Calculated properties

r²SCAN+U predicts that Fe₂F₅ (space group C2/c, monoclinic) has an atomic volume of 12.8 Å³/atom.
DFT (r2SCAN) predicts that Fe₁₁Co₃Zn₂ (space group Pm3̄m, cubic) has an atomic volume of 11.8 Å³/atom.
r²SCAN+D4 gives (NS₂Cl₄)₂(SO₄) (space group P1, triclinic) an atomic volume of 21.9 Å³/atom.
DFT (r2SCAN) predicts that KLaMo2O8 (space group I-4) has an atomic volume of 14.8 Å³/atom.
r²SCAN+rVV10 gives Li₄TiS₄ (space group Cmcm, orthorhombic) an atomic volume of 19.0 Å³/atom.
DFT-PBE gives CsBiFeI₇ (space group R3m, rhombohedral) an atomic volume of 50.0 Å³/atom.
DFT (r2SCAN) predicts that TlPbBiF₆ (space group P3, trigonal) has an atomic volume of 16.1 Å³/atom.
DFT (r2SCAN) gives tungsten carbide (WC) (space group P6₃/mmc, hexagonal) (NSP calculation) an atomic volume of 10.2 Å³/atom. Measurements on WC (P-6m2) find a volume of 10.32 Å³/atom (diffraction).
r²SCAN+rVV10 predicts that BaPH (space group P2₁/m, monoclinic) has an atomic volume of 24.5 Å³/atom.
DFT (r2SCAN) predicts that Ba₂Ir₃B₂ (space group P6₃/mmc, hexagonal) (NSP calculation) has an atomic volume of 18.0 Å³/atom.
r²SCAN+D4 gives demicheleite-(Cl) (bismuth sulfochloride) (space group Pnma, orthorhombic) an atomic volume of 26.1 Å³/atom. As measured, BiSCl (Pnma) has a volume of 25.79 Å³/atom (diffraction).
DFT-PBE gives Rb₂AgVSe₄ (space group Fddd, orthorhombic) an atomic volume of 45.2 Å³/atom.